Relaxed structures from a DFT study of interstitial Co in TeO2 (P41212)

They can include metastable forms and reference structures, such as a clean host or a free molecule. Learned potentials proposed many of the starting structures, and made any amorphous part.

A periodic cell (CoO32Te16, charge -4, atomic moments summing to 0.7 μB), relaxed in r2SCAN with forces of up to 0.14 eV/Å left:
49
Lattice="-9.6885 0 0 0 -9.6885 0 -4.8443 -4.8443 7.7035" pbc="T T T"
Co -6.266 -6.353 0.08
Te -9.631 -4.638 0.06
O -2.984 -6.106 0.414
O -7.883 -1.07 0.573
O -3.442 -1.485 0.687
O -7.98 -5.725 0.878
O -4.059 -8.509 1.386
O -9.078 -8.322 1.365
O -9.162 -3.355 1.371
Te -2.467 -7.184 1.842
Te -7.339 -2.284 1.908
Te -7.381 -7.236 1.989
O -10.837 -10.319 2.198
Te -2.748 -2.475 2.175
O -5.936 -10.47 2.426
O -10.827 -5.516 2.356
O -5.968 -5.658 2.505
O -4.352 -3.528 2.472
O -8.362 -11.326 3.336
O -3.545 -6.59 3.273
O -3.39 -11.012 3.543
O -8.53 -6.45 3.553
Te -9.81 -9.774 3.679
Te -4.968 -9.754 3.912
Te -4.89 -4.983 3.888
Te -9.83 -4.905 3.855
O -6.656 -8.55 4.304
O -11.562 -3.732 4.268
O -6.565 -3.707 4.326
O -11.44 -8.506 4.399
O -10.402 -11.103 4.83
O -5.603 -10.935 5.251
O -5.641 -6.259 5.314
O -10.465 -5.99 5.293
Te -7.226 -7.405 5.694
Te -12.021 -7.309 5.727
Te -7.171 -12.327 5.772
Te -11.933 -12.09 5.76
O -8.663 -9.188 5.811
O -13.331 -8.915 6.355
O -8.14 -4.47 6.417
O -13.127 -4.134 6.434
O -10.383 -12.795 6.802
O -5.928 -12.784 7.121
O -6.266 -8.172 7.158
O -10.896 -7.776 7.176
Te -9.516 -9.409 7.534
Te -9.509 -14.507 7.693
Te -14.38 -14.397 7.693

A periodic cell (CoO32Te16, charge -3), relaxed in r2SCAN with forces of up to 0.18 eV/Å left:
49
Lattice="-9.6885 0 0 0 -9.6885 0 -4.8443 -4.8443 7.7035" pbc="T T T"
Te -4.625 -9.624 0.028
Te -9.559 -4.719 0.095
O -2.857 -1.248 0.345
O -7.745 -1.31 0.365
O -3.188 -6.253 0.503
O -8.374 -6.247 0.869
O -3.984 -3.792 1.35
O -8.924 -3.662 1.51
O -3.971 -8.656 1.558
Te -2.47 -2.304 1.878
Te -7.348 -2.23 1.94
Te -2.543 -7.212 2.003
O -9.296 -8.53 2.052
Te -7.513 -7.389 2.308
O -6.193 -5.723 2.386
O -6.331 -10.183 2.516
O -11.037 -5.448 2.479
O -11.171 -10.288 2.641
O -4.088 -1.756 2.715
O -8.652 -11.392 3.196
O -3.707 -6.649 3.365
Te -9.772 -9.636 3.737
O -8.7 -6.323 3.716
Te -4.93 -9.929 3.799
Te -5.051 -5.016 3.804
Te -9.935 -4.869 3.913
O -11.666 -3.156 3.994
O -11.33 -8.286 4.328
O -6.726 -3.765 4.323
O -6.389 -8.741 4.686
O -5.472 -11.199 5.09
O -5.644 -6.194 5.151
Te -12.234 -11.569 5.302
O -10.457 -10.745 5.317
O -10.758 -5.741 5.409
O -3.91 -4.332 5.56
Te -7.145 -12.318 5.766
Te -7.038 -7.455 5.884
Te -11.949 -7.353 5.863
O -8.28 -4.269 6.326
O -8.222 -9.198 6.393
O -13.069 -9.187 6.522
O -10.628 -7.94 7.06
O -10.525 -12.974 7.193
O -5.96 -12.73 7.184
O -5.774 -7.851 7.237
Te -13.962 -13.982 7.456
Co -12.172 -12.371 7.615
Te -9.487 -9.687 7.672

A periodic cell (CoO32Te16, charge +5), relaxed in HSE06 with forces of up to 0.22 eV/Å left:
49
Lattice="-9.6885 0 0 0 -9.6885 0 -4.8443 -4.8443 7.7035" pbc="T T T"
Te -4.643 -4.791 0.021
Co -7.197 -9.514 0.37
O -2.977 -1.284 0.413
O -3.101 -6.062 0.507
O -7.963 -5.886 0.543
O -8.083 -1.42 0.486
O -8.623 -8.686 1.12
O -3.978 -8.55 1.397
O -4.139 -3.639 1.391
O -9.113 -3.625 1.486
Te -2.618 -7.105 1.995
Te -7.457 -6.886 2.028
Te -7.525 -2.49 1.967
Te -2.615 -2.338 1.987
O -6.317 -10.211 2.129
O -11.031 -10.453 2.5
O -6.105 -5.504 2.49
O -11.152 -5.369 2.459
O -3.901 -11.378 3.167
O -8.69 -6.335 3.325
O -8.565 -11.563 3.416
O -3.793 -6.626 3.381
Te -5.125 -9.743 3.582
Te -9.871 -9.957 3.848
Te -4.925 -4.89 3.839
Te -10.093 -4.969 3.906
O -6.626 -8.323 4.222
O -6.536 -3.585 4.178
O -11.394 -8.59 4.354
O -11.409 -3.52 4.405
O -5.734 -10.782 5.024
O -10.656 -6.012 5.331
O -10.396 -10.97 5.414
O -5.42 -5.717 5.483
Te -7.074 -12.174 5.589
Te -11.958 -7.616 5.819
Te -7.234 -7.562 5.808
Te -11.928 -12.129 5.883
O -8.26 -4.207 6.218
O -8.368 -9.103 6.259
O -13.272 -9.033 6.296
O -12.982 -4.446 6.505
O -5.718 -12.746 6.849
O -5.962 -8 7.125
O -10.797 -8.039 7.192
O -11.028 -12.844 7.405
Te -4.999 -4.766 7.352
Te -14.458 -9.536 7.697
Te -9.203 -4.841 7.665

A periodic cell (CoO32Te16, charge +5), relaxed in HSE06 with forces of up to 0.15 eV/Å left:
49
Lattice="-9.6885 0 0 0 -9.6885 0 -4.8443 -4.8443 7.7035" pbc="T T T"
Te -4.656 -4.822 0.037
O -2.929 -1.302 0.426
Co -7.204 -9.485 0.451
O -3.128 -6.07 0.509
O -8.12 -1.36 0.537
O -8.017 -5.929 0.615
O -3.915 -8.564 1.433
O -4.165 -3.662 1.41
O -9.143 -3.587 1.426
O -8.451 -8.574 1.456
Te -7.538 -2.508 1.93
Te -2.552 -7.049 2.016
Te -2.583 -2.34 2.002
O -6.24 -10.237 2.073
Te -7.562 -6.956 2.111
O -10.991 -10.494 2.493
O -6.13 -5.538 2.532
O -11.163 -5.319 2.471
O -3.882 -11.353 3.166
O -8.518 -11.551 3.41
O -3.756 -6.58 3.397
O -8.833 -6.537 3.376
Te -5.085 -9.742 3.535
Te -9.839 -9.974 3.841
Te -4.901 -4.842 3.77
Te -10.067 -4.893 3.915
O -6.709 -8.293 4.137
O -6.524 -3.574 4.145
O -11.405 -8.593 4.315
O -11.59 -3.585 4.446
O -5.747 -10.749 4.98
O -10.661 -6.045 5.318
O -10.377 -11.017 5.372
Te -7.084 -12.153 5.542
O -5.413 -5.686 5.465
Te -11.901 -7.587 5.775
Te -7.307 -7.595 5.772
Te -11.938 -12.13 5.897
O -8.398 -9.14 6.245
O -13.242 -9 6.278
O -8.14 -4.213 6.269
O -13.048 -4.367 6.637
O -5.699 -12.734 6.776
O -5.972 -8.015 7.029
O -10.791 -8.016 7.179
Te -5.117 -4.819 7.192
O -10.98 -12.886 7.377
Te -9.158 -14.51 7.685
Te -14.443 -9.532 7.658

A periodic cell (CoO32Te16, charge +3, net moment 4 μB), relaxed in HSE06 with forces of up to 0.14 eV/Å left:
49
Lattice="-9.6885 0 0 0 -9.6885 0 -4.8443 -4.8443 7.7035" pbc="T T T"
O -2.943 -1.287 0.443
Co -7.236 -9.414 0.488
O -3.103 -6.037 0.485
O -7.946 -1.415 0.472
O -7.945 -5.959 0.553
O -8.87 -8.691 1.199
O -4 -8.538 1.373
O -9.043 -3.634 1.427
O -4.129 -3.609 1.382
Te -2.564 -7.037 1.966
Te -7.492 -2.512 1.977
Te -2.587 -2.369 2.005
Te -7.384 -6.886 2.07
O -6.269 -10.209 2.224
O -11.019 -10.438 2.478
O -11.101 -5.421 2.501
O -6.177 -5.417 2.511
O -3.844 -11.4 3.215
O -3.83 -6.612 3.298
O -8.689 -6.525 3.334
O -8.546 -11.542 3.369
Te -5.088 -9.739 3.657
Te -9.91 -9.889 3.858
Te -9.944 -4.943 3.899
Te -4.928 -4.949 3.878
O -6.582 -8.348 4.234
O -11.391 -8.557 4.342
O -6.533 -3.565 4.263
O -11.575 -3.607 4.363
O -5.684 -10.798 5.093
O -10.446 -11 5.331
O -10.438 -6.048 5.307
O -5.55 -5.893 5.358
Te -7.132 -12.147 5.623
Te -12.015 -12.173 5.773
Te -11.952 -7.49 5.79
Te -7.159 -7.495 5.794
O -8.36 -9.069 6.236
O -13.205 -9.084 6.279
O -8.243 -4.193 6.254
O -13.216 -4.369 6.445
O -5.884 -12.684 7.013
O -10.765 -8.001 7.145
O -5.939 -8.013 7.113
O -11.045 -12.967 7.231
Te -5.077 -14.37 7.484
Te -14.379 -9.572 7.646
Te -9.497 -9.563 7.674
Te -9.198 -4.87 7.68

A periodic cell (CoO32Te16, charge +2, net moment 3 μB), relaxed in HSE06 with forces of up to 0.10 eV/Å left:
49
Lattice="-9.6885 0 0 0 -9.6885 0 -4.8443 -4.8443 7.7035" pbc="T T T"
O -2.975 -1.275 0.434
O -7.961 -5.976 0.516
O -3.111 -6.037 0.469
O -8.058 -1.389 0.494
Co -7.121 -9.369 0.621
O -8.921 -8.632 1.309
O -4.004 -8.534 1.354
O -9.084 -3.674 1.424
O -4.127 -3.611 1.376
Te -2.567 -7.062 1.937
Te -7.552 -2.496 1.933
Te -7.407 -6.901 2.032
Te -2.589 -2.351 1.978
O -6.234 -10.279 2.291
O -11.031 -10.412 2.462
O -11.102 -5.439 2.49
O -6.186 -5.421 2.479
O -3.824 -11.417 3.226
O -3.829 -6.636 3.261
O -8.668 -6.518 3.326
O -8.594 -11.552 3.352
Te -5.063 -9.773 3.692
Te -9.894 -9.888 3.839
Te -4.95 -4.983 3.867
Te -9.955 -4.928 3.881
O -6.601 -8.41 4.239
O -11.392 -8.532 4.347
O -11.563 -3.626 4.348
O -6.495 -3.591 4.308
O -5.629 -10.825 5.146
O -10.431 -10.985 5.296
O -10.423 -6.042 5.296
O -5.548 -6.015 5.287
Te -7.103 -12.174 5.666
Te -11.991 -12.211 5.793
Te -11.957 -7.464 5.785
Te -7.134 -7.46 5.758
O -8.381 -9.041 6.233
O -8.229 -4.207 6.234
O -13.226 -9.049 6.275
O -13.232 -4.269 6.431
O -5.917 -12.667 7.097
O -5.964 -8.015 7.112
O -10.911 -12.939 7.167
O -10.796 -7.98 7.161
Te -4.98 -14.329 7.585
Te -14.408 -9.574 7.619
Te -9.235 -4.839 7.647
Te -9.503 -9.551 7.657

A periodic cell (CoO32Te16, charge +1, net moment 2 μB), relaxed in HSE06 with forces of up to 0.16 eV/Å left:
49
Lattice="-9.6885 0 0 0 -9.6885 0 -4.8443 -4.8443 7.7035" pbc="T T T"
Te -9.488 -4.712 0.026
O -2.925 -5.823 0.492
O -7.972 -1.108 0.531
O -7.959 -6.126 0.647
O -3.059 -1.046 0.598
Co -5.636 -6.666 0.703
O -4.228 -8.182 1.163
O -9.202 -8.441 1.43
O -8.926 -3.592 1.414
O -4.156 -3.472 1.411
Te -2.479 -7.011 1.873
Te -7.413 -2.244 1.913
Te -2.53 -2.229 1.977
Te -7.676 -7.318 2.09
O -6.073 -10.322 2.432
O -10.894 -5.518 2.438
O -10.942 -10.379 2.462
O -6.101 -5.74 2.529
O -8.503 -11.435 3.345
O -3.611 -6.562 3.295
O -3.657 -11.416 3.382
O -8.666 -6.622 3.512
Te -4.954 -5.043 3.825
Te -9.833 -9.854 3.872
Te -4.989 -9.843 3.87
Te -9.87 -4.968 3.918
O -11.516 -3.657 4.262
O -6.564 -3.737 4.314
O -11.376 -8.506 4.357
O -6.541 -8.504 4.378
O -10.4 -10.973 5.242
O -5.555 -10.972 5.248
O -5.399 -6.121 5.298
O -10.497 -6.004 5.338
Te -12.029 -12.265 5.697
Te -7.115 -12.321 5.715
Te -11.964 -7.456 5.783
Te -7.003 -7.378 5.789
O -8.39 -8.925 6.235
O -8.391 -4.277 6.202
O -13.173 -9.102 6.33
O -13.293 -4.137 6.288
O -10.846 -12.893 7.017
O -6.03 -12.855 7.147
O -10.804 -7.963 7.179
O -5.924 -7.981 7.195
Te -14.428 -14.413 7.647
Te -9.465 -14.443 7.655
Te -9.43 -9.421 7.684

A periodic cell (CoO32Te16, net moment 3 μB), relaxed in HSE06 with forces of up to 0.13 eV/Å left:
49
Lattice="-9.6885 0 0 0 -9.6885 0 -4.8443 -4.8443 7.7035" pbc="T T T"
Te -9.205 -4.862 -0.001
Te -4.638 -4.548 0.013
O -7.624 -5.841 0.09
O -3.022 -5.806 0.581
O -2.977 -0.839 0.635
O -7.99 -0.972 0.752
O -9.162 -8.108 1.016
Co -6.233 -6.81 1.058
O -4.363 -8.133 1.251
O -4.104 -3.286 1.278
O -8.835 -3.606 1.38
Te -2.454 -2.185 1.846
Te -2.53 -7.041 1.889
Te -7.4 -2.29 1.947
O -5.838 -5.417 2.328
O -10.81 -5.693 2.445
O -10.78 -10.362 2.466
O -5.972 -10.354 2.503
Te -7.781 -8.274 2.467
O -3.519 -11.398 3.339
O -3.564 -6.546 3.37
O -8.444 -11.518 3.454
O -8.516 -6.816 3.49
Te -4.891 -4.971 3.844
Te -4.842 -9.892 3.914
Te -9.729 -5.186 3.896
Te -9.839 -9.955 4.027
O -11.35 -3.846 4.334
O -6.603 -3.755 4.286
O -11.408 -8.568 4.382
O -6.501 -8.561 4.463
O -5.42 -11.072 5.242
O -5.478 -6.12 5.206
O -10.46 -11.139 5.351
O -10.332 -6.179 5.353
Te -7.132 -12.288 5.647
Te -12.033 -12.407 5.668
Te -11.98 -7.417 5.748
Te -7.053 -7.355 5.819
O -13.426 -8.845 6.146
O -8.482 -8.913 6.228
O -13.338 -4.323 6.195
O -8.544 -4.094 6.207
O -6.122 -12.949 7.069
O -11.02 -12.955 7.181
O -10.974 -7.996 7.231
O -6.101 -7.872 7.299
Te -4.799 -14.406 7.611
Te -9.517 -14.366 7.701

A periodic cell (CoO32Te16, charge -1, net moment 2 μB), relaxed in HSE06 with forces of up to 0.13 eV/Å left:
49
Lattice="-9.6885 0 0 0 -9.6885 0 -4.8443 -4.8443 7.7035" pbc="T T T"
O -3.025 -1.2 0.453
O -8.015 -1.144 0.544
O -7.999 -6.073 0.574
Co -5.142 -6.838 1.039
O -3.937 -3.594 1.291
O -4.261 -8.662 1.389
O -9.189 -8.423 1.394
O -9.016 -3.608 1.369
Te -2.737 -6.733 1.913
Te -7.473 -2.296 1.916
Te -2.506 -2.288 1.933
Te -7.675 -7.262 1.984
O -11.163 -5.21 2.442
O -6.204 -10.366 2.47
O -11.059 -10.329 2.51
O -6.03 -5.881 2.652
O -3.764 -11.498 3.23
O -8.612 -11.482 3.302
O -8.801 -6.562 3.305
Te -4.976 -9.867 3.776
O -3.513 -6.608 3.792
Te -9.913 -9.793 3.879
Te -4.838 -5.106 3.893
Te -9.949 -4.907 3.88
O -6.431 -8.393 4.327
O -6.541 -3.716 4.273
O -11.48 -3.588 4.441
O -11.414 -8.59 4.464
O -5.556 -10.947 5.198
O -10.497 -6.042 5.24
O -10.322 -10.953 5.302
O -5.402 -5.952 5.473
Te -7.094 -12.286 5.652
Te -7.039 -7.328 5.728
Te -11.964 -12.185 5.875
Te -11.958 -7.473 5.883
O -8.488 -8.711 6.026
O -13.298 -9.082 6.288
O -8.466 -4.234 6.26
O -13.211 -4.094 6.368
O -5.983 -12.871 7.042
O -10.822 -12.791 7.246
O -10.824 -8.002 7.243
O -6.024 -7.972 7.174
Te -14.463 -14.391 7.629
O -7.423 -10.533 7.593
Te -9.137 -9.61 7.567
Te -14.443 -9.563 7.679
Te -9.483 -4.939 7.656

A periodic cell (CoO32Te16, charge -2, net moment 1 μB), relaxed in HSE06 with forces of up to 0.13 eV/Å left:
49
Lattice="-9.6885 0 0 0 -9.6885 0 -4.8443 -4.8443 7.7035" pbc="T T T"
Te -4.236 -4.521 0.038
O -2.426 -5.506 0.296
O -7.931 -5.931 0.624
O -3.325 -1.329 0.633
O -8.003 -1.079 0.571
Co -4.879 -6.779 0.85
O -9.152 -8.316 1.31
O -9.154 -3.482 1.27
O -4.404 -8.613 1.411
O -4.128 -3.737 1.796
Te -7.525 -7.184 1.922
Te -2.676 -6.729 1.887
Te -7.533 -2.322 1.888
Te -2.568 -2.337 2.072
O -6.094 -10.527 2.454
O -11.152 -10.412 2.486
O -10.941 -5.357 2.514
O -5.991 -5.813 2.554
O -8.651 -11.442 3.283
O -8.587 -6.623 3.375
O -3.654 -11.574 3.527
O -3.48 -6.351 3.668
Te -4.957 -9.885 3.784
Te -9.87 -9.79 3.815
Te -4.954 -5.033 3.946
Te -9.822 -4.974 3.969
O -6.149 -8.252 4.114
O -6.757 -3.596 4.266
O -11.417 -8.535 4.479
O -11.37 -3.634 4.459
O -10.362 -10.932 5.235
O -5.663 -10.855 5.242
O -8.204 -9.331 5.255
O -10.377 -6.116 5.309
O -5.585 -5.947 5.429
Te -7.241 -7.706 5.55
Te -7.189 -12.218 5.698
Te -11.929 -12.137 5.803
Te -12.034 -7.482 5.889
O -13.321 -9.051 6.242
O -13.222 -4.094 6.324
O -8.477 -4.244 6.376
O -6.013 -12.818 7.027
O -6.095 -8.165 6.994
O -10.842 -12.703 7.229
O -10.99 -7.989 7.331
Te -14.456 -14.335 7.61
Te -14.489 -9.564 7.643
Te -9.596 -4.942 7.699

A periodic cell (CoO32Te16, charge -3), relaxed in HSE06 with forces of up to 0.17 eV/Å left:
49
Lattice="-9.6885 0 0 0 -9.6885 0 -4.8443 -4.8443 7.7035" pbc="T T T"
Te -9.442 -4.713 0.024
Te -4.662 -4.608 0.03
Te -4.784 -9.49 0.147
O -3.046 -5.945 0.443
O -7.806 -1.263 0.474
O -7.971 -5.907 0.704
O -3.359 -1.031 0.767
O -4.255 -8.243 1.442
O -9.031 -3.515 1.419
O -4.031 -3.582 1.463
O -8.67 -8.438 1.595
Te -2.489 -7.075 1.823
Te -7.415 -2.3 1.94
Te -7.369 -7.157 2.04
Te -2.514 -2.213 2.048
O -10.635 -5.755 2.26
O -5.956 -5.247 2.315
O -6.042 -10.404 2.457
O -11.149 -10.347 2.797
O -3.42 -6.264 3.224
O -8.539 -11.396 3.314
O -3.751 -11.566 3.423
O -8.275 -6.59 3.557
Te -4.931 -5.022 3.815
Te -9.902 -4.864 3.776
O -11.294 -3.593 3.793
Te -5.017 -9.913 3.939
Te -9.817 -9.763 3.974
O -11.358 -8.399 4.425
O -6.695 -8.855 4.476
O -6.773 -3.756 4.491
O -5.44 -6.651 4.615
O -10.414 -6.001 5.219
O -5.511 -11.114 5.285
O -10.159 -10.773 5.456
Te -7.342 -12.214 5.733
Te -7.007 -7.404 5.672
Te -11.903 -7.293 5.823
O -12.668 -4.62 5.777
Te -12.385 -12.434 5.936
O -8.652 -13.675 6.368
O -13.122 -9.063 6.357
O -8.378 -8.822 6.394
O -5.829 -7.9 7.05
O -10.763 -7.848 7.215
O -6.338 -12.727 7.294
O -11.189 -12.915 7.389
Te -5.606 -4.919 7.355
Co -13.061 -13.965 7.59

A periodic cell (CoO32Te16, charge -3), relaxed in HSE06 with forces of up to 0.13 eV/Å left:
49
Lattice="-9.6885 0 0 0 -9.6885 0 -4.8443 -4.8443 7.7035" pbc="T T T"
Te -9.371 -4.785 0.03
Te -4.678 -4.618 0.113
Te -4.926 -9.43 0.239
O -6.488 -8.124 0.252
O -7.762 -1.349 0.417
O -3.15 -6.014 0.547
O -3.34 -0.984 0.634
O -7.907 -5.975 0.688
O -8.972 -3.604 1.439
O -4.01 -3.524 1.458
O -4.244 -8.336 1.643
O -8.707 -8.397 1.681
Te -2.558 -7.12 1.931
Te -7.389 -2.309 1.924
Te -2.51 -2.107 1.906
Te -7.303 -7.187 2.034
O -10.67 -5.709 2.274
O -6.043 -10.376 2.423
O -5.934 -5.203 2.387
O -11.063 -10.202 2.581
O -8.562 -11.327 3.217
O -3.692 -11.387 3.314
O -3.417 -6.245 3.34
O -8.382 -6.441 3.519
O -11.392 -3.464 3.725
Te -9.77 -9.695 3.824
Te -9.717 -5.038 3.751
Te -5.025 -9.931 3.937
Te -4.993 -5.044 3.973
O -11.375 -8.393 4.394
O -6.791 -8.935 4.487
O -6.978 -3.768 4.535
O -5.532 -6.75 4.593
O -5.524 -11.198 5.212
O -10.193 -10.794 5.241
O -10.385 -6.013 5.215
Te -11.8 -12.498 5.463
Te -7.048 -7.538 5.733
Te -7.413 -12.161 5.77
Te -11.892 -7.32 5.837
O -12.594 -4.495 5.869
O -13.055 -9.063 6.391
O -8.876 -13.409 6.498
O -8.35 -8.974 6.454
O -5.815 -8.005 7.054
Te -5.589 -4.934 7.138
O -10.697 -7.864 7.184
O -6.383 -12.779 7.274
Co -13.057 -13.89 7.676

A periodic cell (CoO32Te16, charge -4, net moment 1 μB), relaxed in HSE06 with forces of up to 0.16 eV/Å left:
49
Lattice="-9.6885 0 0 0 -9.6885 0 -4.8443 -4.8443 7.7035" pbc="T T T"
Te -9.684 -4.626 0.008
Te -9.456 -9.443 0.05
O -2.927 -6.02 0.515
O -7.904 -1.183 0.496
O -8.138 -5.789 0.702
O -3.439 -1.56 0.812
O -4.267 -8.357 1.107
O -9.171 -3.4 1.341
O -8.743 -8.409 1.429
Te -7.1 -7.033 1.653
Te -7.451 -2.257 1.943
Te -2.495 -7.116 1.973
O -10.766 -10.175 2.195
O -6.087 -10.422 2.363
O -6.059 -5.307 2.381
Te -2.783 -2.425 2.402
O -10.976 -5.624 2.536
O -4.402 -3.37 2.652
O -3.787 -6.594 3.177
O -8.514 -11.34 3.357
O -3.442 -10.718 3.458
Te -9.83 -9.717 3.728
Te -5.194 -9.713 3.869
O -8.607 -6.282 3.916
Te -5.048 -4.943 3.899
Te -9.883 -4.963 3.987
O -11.468 -8.251 4.234
O -6.939 -8.661 4.27
O -11.838 -3.373 4.317
O -6.63 -3.746 4.457
O -10.682 -10.785 4.955
O -5.799 -6.393 5.072
O -5.678 -10.931 5.158
O -10.777 -5.837 5.397
Te -7.316 -7.478 5.669
Te -12.181 -11.968 5.844
Te -12.095 -7.379 5.765
Te -7.117 -12.466 6.009
O -8.605 -9.314 6.009
O -9.422 -13.174 6.147
O -13.437 -8.983 6.253
O -13.077 -4.115 6.427
O -7.386 -4.605 6.901
O -10.97 -8.071 7.073
O -6.219 -8.128 7.087
O -5.608 -12.578 7.188
Co -10.437 -12.184 7.47
Te -9.167 -4.943 7.548
Te -9.488 -9.649 7.652

A periodic cell (CoO32Te16, charge +5), relaxed in HSE06 with forces of up to 0.15 eV/Å left:
49
Lattice="-9.6885 0 0 0 -9.6885 0 -4.8443 -4.8443 7.7035" pbc="T T T"
Te -4.326 -0.038 0.005
Co -7.325 -9.499 0.419
O -2.936 -1.329 0.422
O -3.162 -6.102 0.524
O -8.021 -1.417 0.512
O -7.903 -5.947 0.576
O -8.717 -8.776 1.125
O -9.043 -3.624 1.445
O -4.152 -3.639 1.387
O -3.85 -8.598 1.472
Te -7.512 -2.507 2.027
Te -2.598 -2.372 2.023
O -6.323 -10.157 2.149
Te -2.689 -7.007 2.053
Te -7.33 -6.877 2.092
O -11.024 -10.48 2.479
O -11.085 -5.568 2.542
O -6.179 -5.357 2.542
O -3.893 -11.395 3.181
O -8.673 -6.551 3.339
O -8.548 -11.531 3.436
O -3.902 -6.562 3.389
Te -5.136 -9.727 3.623
Te -9.931 -9.917 3.854
Te -9.902 -5.024 3.95
Te -4.967 -4.771 3.864
O -6.603 -8.358 4.247
O -6.585 -3.542 4.225
O -11.422 -8.518 4.27
O -11.532 -3.64 4.421
O -5.729 -10.805 5.051
O -10.47 -10.973 5.386
O -10.378 -6.094 5.382
O -5.515 -5.663 5.457
Te -7.115 -12.122 5.64
Te -11.974 -12.186 5.811
Te -7.239 -7.609 5.836
Te -11.983 -7.525 5.775
O -13.177 -9.111 6.274
O -8.38 -9.146 6.256
O -8.251 -4.193 6.278
O -13.102 -4.533 6.559
O -5.767 -12.764 6.887
O -10.771 -8.016 7.139
O -5.92 -8.037 7.087
O -11.086 -13.026 7.344
Te -5.158 -4.845 7.317
Te -14.339 -9.587 7.666
Te -9.588 -9.553 7.689

A periodic cell (CoO32Te16, charge +3), relaxed in HSE06 with forces of up to 0.22 eV/Å left:
49
Lattice="-9.6885 0 0 0 -9.6885 0 -4.8443 -4.8443 7.7035" pbc="T T T"
Co -7.207 -9.537 0.392
O -3.029 -1.296 0.417
O -3.116 -6.045 0.48
O -7.918 -5.945 0.511
O -8.101 -1.408 0.561
O -8.676 -8.729 1.113
O -4.004 -8.558 1.405
O -4.149 -3.629 1.401
O -9.058 -3.665 1.46
Te -2.581 -7.012 1.985
Te -7.391 -6.942 2.009
Te -7.538 -2.498 2.017
Te -2.625 -2.339 1.982
O -6.322 -10.174 2.169
O -11.017 -10.426 2.469
O -11.17 -5.387 2.53
O -6.229 -5.411 2.556
O -3.885 -11.371 3.182
O -8.785 -6.601 3.192
O -3.869 -6.598 3.3
O -8.578 -11.548 3.435
Te -5.115 -9.706 3.603
Te -4.945 -4.9 3.845
Te -9.913 -9.885 3.853
Te -9.92 -4.981 3.877
O -6.555 -3.554 4.241
O -11.416 -8.561 4.337
O -6.591 -8.322 4.257
O -11.473 -3.596 4.42
O -5.707 -10.773 5.038
O -10.395 -6.096 5.292
O -10.439 -10.943 5.374
O -5.47 -5.769 5.434
Te -7.076 -12.147 5.643
Te -11.941 -12.169 5.827
Te -11.951 -7.49 5.783
Te -7.19 -7.506 5.824
O -13.232 -9.054 6.275
O -8.386 -9.045 6.251
O -8.254 -4.167 6.274
O -13.01 -4.518 6.529
O -5.719 -12.743 6.9
O -5.961 -8.003 7.139
O -10.794 -8.001 7.168
O -10.993 -12.879 7.332
Te -5.004 -4.781 7.429
Te -9.261 -14.499 7.674
Te -14.366 -9.58 7.655
Te -9.529 -9.564 7.687

A periodic cell (CoO32Te16, charge +3, net moment 2 μB), relaxed in HSE06 with forces of up to 0.20 eV/Å left:
49
Lattice="-9.6885 0 0 0 -9.6885 0 -4.8443 -4.8443 7.7035" pbc="T T T"
Co -7.235 -9.478 0.444
O -2.93 -1.307 0.436
O -7.933 -5.968 0.526
O -3.116 -6.041 0.477
O -8.064 -1.39 0.527
O -8.905 -8.665 1.257
O -3.961 -8.564 1.381
O -9.03 -3.654 1.423
O -4.142 -3.613 1.389
Te -2.564 -7.022 1.967
Te -7.422 -6.926 2.049
Te -7.504 -2.511 1.978
Te -2.605 -2.369 2.008
O -6.293 -10.161 2.13
O -11.016 -10.454 2.502
O -11.138 -5.387 2.505
O -6.2 -5.449 2.518
O -3.883 -11.371 3.175
O -3.834 -6.624 3.296
O -8.74 -6.529 3.293
O -8.54 -11.55 3.389
Te -5.104 -9.705 3.593
Te -9.896 -9.89 3.864
Te -9.947 -4.95 3.89
Te -4.955 -4.951 3.864
O -6.593 -8.319 4.223
O -6.549 -3.577 4.229
O -11.384 -8.564 4.345
O -11.573 -3.603 4.406
O -5.723 -10.776 5.005
O -10.438 -6.06 5.297
O -10.417 -10.998 5.364
O -5.512 -5.859 5.39
Te -7.108 -12.156 5.608
Te -11.963 -12.164 5.822
Te -11.958 -7.493 5.782
Te -7.147 -7.477 5.8
O -8.373 -9.033 6.242
O -13.21 -9.092 6.257
O -8.195 -4.192 6.269
O -13.116 -4.422 6.593
O -5.774 -12.667 6.921
O -5.93 -8.023 7.108
O -10.8 -7.989 7.168
O -11.003 -12.996 7.28
Te -5.074 -14.356 7.559
Te -14.369 -9.583 7.633
Te -9.504 -9.555 7.675
Te -9.184 -4.868 7.674

A periodic cell (CoO32Te16, charge +1), relaxed in HSE06 with forces of up to 0.13 eV/Å left:
49
Lattice="-9.6885 0 0 0 -9.6885 0 -4.8443 -4.8443 7.7035" pbc="T T T"
Te -4.716 -9.521 0.033
Te -9.143 -4.894 0.063
O -7.568 -5.936 0.208
O -2.996 -5.802 0.574
O -7.969 -0.961 0.717
O -3.066 -0.797 0.707
Co -6.13 -6.868 0.98
O -9.204 -8.135 1.08
O -4.515 -8.042 1.27
O -4.131 -3.34 1.266
O -8.802 -3.606 1.4
Te -2.537 -7.01 1.912
Te -7.372 -2.257 1.941
Te -2.508 -2.197 1.866
Te -7.703 -8.102 2.356
O -5.964 -5.58 2.353
O -10.824 -10.405 2.456
O -5.938 -10.346 2.482
O -10.847 -5.669 2.485
O -8.426 -11.462 3.429
O -3.55 -11.469 3.375
O -8.462 -6.76 3.398
O -3.586 -6.546 3.389
Te -4.962 -5.023 3.797
Te -4.849 -9.899 3.928
Te -9.778 -5.11 3.933
Te -9.839 -9.92 3.958
O -11.382 -8.564 4.345
O -6.654 -3.772 4.276
O -6.45 -8.536 4.415
O -11.334 -3.788 4.383
O -5.457 -11.074 5.248
O -10.412 -11.037 5.328
O -10.325 -6.194 5.337
O -5.469 -6.105 5.25
Te -7.138 -12.295 5.647
Te -12.064 -12.33 5.685
Te -11.96 -7.46 5.748
Te -7.017 -7.394 5.822
O -13.314 -8.963 6.187
O -8.469 -8.975 6.179
O -13.32 -4.237 6.186
O -8.586 -4.092 6.254
O -6.116 -12.968 7.062
O -11.059 -12.873 7.207
O -10.924 -8.029 7.205
O -6.047 -7.945 7.269
Te -4.786 -14.405 7.58
Te -9.47 -9.439 7.676
